Calculated properties

Compound  Space group  Case  experiment  Theory  Volume [Å³/atom]
SrMg2P2  I4/mmm  -  -  DFT (r2SCAN)  23
ScIn2GaN4  C2/m  -1.5% (010) biaxial strain  -  PET-MAD-S 1.6 (machine-learned potential)  11
Ti2CuGe  P4/mmm  +1% (001) biaxial strain  -  HSEsol  14
CaCo2As2  P-3m1  -  -  DFT (LDA)  17
CsKBrI  R3m  -  -  SCAN+rVV10  45
RuPd  R-3m  -  -  DFT (LDA)  14
Mo3WO12  Cm  +2.4% biaxial strain in the (001) plane  -  vdW-DF  15
Zn3S2Te  P3m1  -  -  PBEsol+D3(BJ)  22
gadolinium oxyfluoride  P4/nmm  -  -  SevenNet-0 (machine-learned potential)  13
Hf2ZrTaN4  Pmm2  -  -  DFT (r2SCAN)  11
NiSn  Pmmn  -  NiSn (P63/mmc): volume 18.18 Å³/atom (diffraction)  AM05  16
MoPd8  I4/mmm  -  -  PET-OMat-S (machine-learned potential)  15
Ge8SiC  Imm2  -1.2% (001) biaxial strain  -  PET-OMAD-S (machine-learned potential)  20
Au3VSe4  P-43m  -  -  DFT (r2SCAN)  27
Sc2GeSe  R-3m  -  -  OFR2  20
Ga6N2P3As  P3m1  +1% (0001) biaxial strain  -  hybrid DFT (HSE06)  18
ScAlN2  R3m  +1% biaxial strain in the (0001) plane  -  DFT (r2SCAN)  13
scandium monoselenide  P63/mmc  -  ScSe (Fm-3m): volume 20.09 Å³/atom (diffraction)  rSCAN  20
Cd6S5Se  R3m  -  -  PET-OMAD-S (machine-learned potential)  25
MgYLa2O  P4/mmm  -  -  vdW-DF-cx  25
VGe2I6  C2/m  -  -  rVV10  35
CaCu  Pm-3m  -  -  r2SCAN+rVV10  22
NaSbTe2  P4mm  -  -  BEEF-vdW  34
In4N2PAs  Pm  -  -  PET-OMAD-S (machine-learned potential)  21
CuHg2InTe4  I-42m  -  -  PET-OMAD-S (machine-learned potential)  32
Li2MgZnH6  R3  -  -  HISS  9
YPd2Ga  Fm-3m  -  -  r2SCAN-L  18
Si5C  Imm2  at p = 6 GPa  -  HSE12s  15
A15 V3Ge  Pm-3n  +2.4% uniaxial deformation along [110]  unstrained V3Ge (Pm-3n): volume 13.48 Å³/atom (diffraction)  hybrid DFT (HSE06)  13
palladium diselenide  P21/c  +2% (001) biaxial strain  unstrained PdSe2 (Pbca): volume 21.20 Å³/atom (diffraction)  r2SCAN+rVV10  22
WOF3  Cmcm  +0.8% (100) biaxial strain  -  optB88-vdW  13
Ba2HgO2Cl2  C2/m  -  -  DFT (PBEsol)  24